compound	symmetry	case	method	remark	result	experimental value
Ga7P2As4Sb	R3m	-	HSE06	-	calculated smallest valence-to-conduction band gap at the same k-point 0.514 eV	-
Ti2VPtN	P4/mmm, no. 123	(110) in-plane biaxial strain of -1%	PET-OMAD-S (machine-learned potential)	-	ΔE vs. the undeformed cell 3.199 meV/atom; direction-averaged in-plane stress σip (positive for tension) -4.094 GPa	-
ZrO2	P42/nmc	+2.25% shear strain between [001] and [110]	MS1	-	calculated band gap Eg 4.59 eV	unstrained ZrO2 (tetragonal, P42/nmc): band gap 5.8 eV
ZrGeO4	Pmmm, no. 47	-	SevenNet-0 (machine-learned potential)	without LO-TO splitting	highest-frequency Γ mode without LO–TO splitting 846 cm⁻¹	ZrGeO4 (I41/a): highest zone-centre phonon 802 cm⁻¹ (powder, Raman spectroscopy)
Ba6MoWO12	R-3, no. 148	+2% (10-10) biaxial strain, out-of-plane dimension fixed	r2SCAN	-	direction-averaged in-plane stress σip (positive for tension) 3.511 GPa	-
Ta3W5	R32, no. 155	-	HSE06	doubtful: it includes the strain energy of another functional's geometry	formation energy from the elements 0.04 eV/atom	-
PbCd3SeTe3	Pmm2, no. 25	(001) in-plane biaxial strain of +0.5%	HLE17	-	calculated band gap Eg 1.66 eV	-
MgCd2Zn2O5	C222	-	MACE-MPA-0 (machine-learned potential)	-	average volume per atom 14.1 A^3/atom	-